DFT results

## Lu2ZnZrO6 (P21/c)
HSE06 results
net magnetic moment μ: 0.00 μ_B/atom

## Rb2FeAuF6 (No. 12)
r2SCAN+U results
net magnetic moment μ: 0.00 μ_B/atom

## KTcAuH9 (No. 44)
r²SCAN results
net magnetic moment μ: 0.00 μ_B/atom

## RbAuCl4 (No. 15)
r²SCAN results
net magnetic moment μ: 0.00 μ_B/atom

## AgCaTeF (No. 129)
vdW-DF-cx results
net magnetic moment μ: 0.00 μ_B/atom

## Co2IrPd2 (No. 194)
r²SCAN results
remark: the magnetic order is undecided
net magnetic moment μ: 1.09 μ_B/atom

## UPS (No. 129)
r2SCAN+rVV10 results
remark: the magnetic order is undecided
net magnetic moment μ: 0.85 μ_B/atom
lab value: saturation moment per atom 0.3467 μB (5 K, spontaneous moment from easy-axis magnetisation)

## La2SnSe4 (I-42d)
r²SCAN results
net magnetic moment μ: 0.00 μ_B/atom